DFT results

According to PET-OMAD-S (machine-learned potential), the (010) facet of orthorhombic Ta2O5 (tantala) [Cmmm, No. 65] (13.0 Å film) has a surface formation energy of 0.76 J/m^2.
According to AM05, As substituting for Sn (site 1 of 2) in trigonal Cu3Sn2Bi [P-3m1, No. 164] (25% As) has an electronic DOS in a window of about ±0.4 eV centered on the Fermi energy of 0.398 states/eV per atom.
According to PBEsol, Sb substituting for Se in rhombohedral Zn2SeTe [R3m, No. 160] (1 in 7) has an energy of substitution of 2.02 eV.
According to PET-OMat-S (machine-learned potential), orthorhombic Fe4CoPt2Ni [Amm2, No. 38] has a Voigt–Reuss–Hill shear modulus of 112.4 GPa and a Young's modulus E in the Hill approximation of 299.4 GPa.
At the MACE-MPA-0 (machine-learned potential) level, alpha-quartz germania [P3221, No. 154] shows an atomic volume of 14.4 Å3/atom. As measured, GeO2 (P3221) has a volume of 13.53 Å³/atom (diffraction).
At the PBEsol level, Sc2Ni2Sn [P4/mbm] shows an electronic DOS in a window of about ±0.2 eV centered on the Fermi energy of 0.658 states/eV per atom.
According to PBE+D3(BJ), a neutral vacant Sb site in triclinic Ga6P3Sb2As [P1, No. 1] (48-atom cell) has a computed largest gap near EF of 0.446 eV and a computed electronic gap between occupied and empty levels of 0.000 eV.
At the PBE level, a trigonal TiSi3C4(11-20) slab [P3m1, No. 156] (6.3 Å film) shows a computed minimum direct band gap of 1.096 eV.
According to PBE, a hexagonal La2SSe2(11-20) slab [P-6m2, No. 187] (4.6 Å film) has an electron affinity χ of 3.46 eV.
At the LAK level, S substituting for I in CdI2-type magnesium iodide [P-3m1, No. 164] (1 in 18) shows a total magnetic moment per cell of 1 μ_B and a maximum atom-resolved spin moment of 0.465 μ_B.
At the SevenNet-l3i5 (machine-learned potential) level, rhombohedral InGa3O6 [R3, No. 146] shows an elastic constant C44 of 61.81 GPa, a Poisson's ratio (Hill) of 0.322, a longitudinal wave speed cL in a polycrystal of 6.571 km/s, an isotropic aggregate VS of 3.368 km/s and an elastic-constant Debye temperature TD of 507.9 K.
At the PBEsol level, orthorhombic Mn2PtNi9 [Cmmm, No. 65] shows a net magnetic moment μ of 0.94 μB/atom.
According to r2SCAN+rVV10, a neutral F interstitial in rutile NiF2 [P42/mnm] (24-atom cell) (remark: doubtful) has a computed largest gap near EF of 1.320 eV. Measurements on undoped NiF2 (P42/mnm) find a band gap of 9.0 eV.
At the PBE+D3(BJ) level, a neutral vacant Sn site (site 3 of 3) in monoclinic MgSn3Zn2O6 [Pm, No. 6] (24-atom cell, from the pure elements) shows a defect formation energy of 1.94 eV.
At the LDA level, the (110) surface of Pb3S2Se [I4/mmm] (9.0 Å film) shows an electron affinity χ of 3.92 eV.
According to r2SCAN+rVV10, a monoclinic NiAgCu2(010) slab [P21/m, No. 11] (4.0 Å film) has a computed bandgap energy of 0.00 eV.
At the PBE level, tetragonal HfZrO4 (HZO) [I41/a, No. 88] shows a lattice parameter a of 5.099 Å, a cell length c of 10.51 Å, a theoretical density of 8.111 g/cm^3, a mean nearest-neighbour (NN) spacing of 2.065 Å and a smallest interatomic separation of 2.062 Å.
At the PET-OMAD-S (machine-learned potential) level, Ti substituting for Hf in trigonal HfZr2CN2 [P3m1, No. 156] (1 in 4) shows an energy of substitution of 0.38 eV.
According to SevenNet-0 (machine-learned potential), the (11-20) surface of GeC5 [P3m1] (4.1 Å film) has a surface formation energy of 0.44 J/m^2.
At the PBEsol level, rhombohedral ZnGeHf2O6 [R3, No. 146] shows an average high-frequency dielectric constant of 5.687, a long-wavelength refractive index n∞ averaged over polarisation directions of 2.385 and an optical birefringence (extraordinary minus ordinary) of -0.062.
According to PBE, the (100) facet of tetragonal GaPO4 (gallium phosphate) [I-4, No. 82] (9.9 Å film) has an ionization potential of 8.43 eV.
According to PBEsol, the (010) surface of In2Ga2PAs3 [Cm] (10.3 Å film) has a surface formation energy of 0.56 J/m^2.
At the PBEsol level, monoclinic NbSb3O10 [Cm, No. 8] shows an average bond length from Sb to its 6 closest atoms of 2.012 Å and an average bond length from Nb to its 6 closest atoms of 2.005 Å.
According to SCAN, monoclinic MgSiO3 (magnesium metasilicate) [C2/m, No. 12] has a computed largest gap near EF of 5.090 eV and a computed electronic gap between occupied and empty levels of 5.090 eV. Experiment gives MgSiO3 (enstatite, Pbca) a band gap of 8.8 eV (300 K, normal-incidence specular reflectance).